BiSbSe3, 2D form, both in-plane lattice constants changed by -2%; LDA (remark: doubtful); electron affinity χ 4.69 eV
Ag2PtH4 (space group I4/mmm); r²SCAN; electronic density of states near the Fermi level (within about 0.2 eV) 0.022 states/eV per atom
TlInV2O8 (space group #2); r²SCAN; magnetization M 0.00 μB/atom
PtIrNi2Si4 (space group #6); PBE; electronic density of states near the Fermi level (within about 0.2 eV) 0.245 states/eV per atom
MnPSe3 (manganese selenophosphate) (space group #148); LDA; magnetization M 0.00 μB/atom
wurtzite indium(III) arsenide (space group #186), +2.25% [1-100]/[11-20] shear strain; LDA (remark: without LO-TO splitting); maximum zone-center phonon frequency (no LO-TO splitting) 217 cm-1 [lab value: InAs (P63mc): highest zone-centre phonon 217.2 cm⁻¹ (nanostructure, 78 K, Raman scattering)]
Li3Bi (trilithium bismuthide) (space group #194); MS2; calculated minimum direct band gap 1.028 eV
InGaNAs (space group #160), biaxially strained by +2% in the (11-20) plane; PET-OMat-S (machine-learned potential); volume per atom 19.7 A^3/atom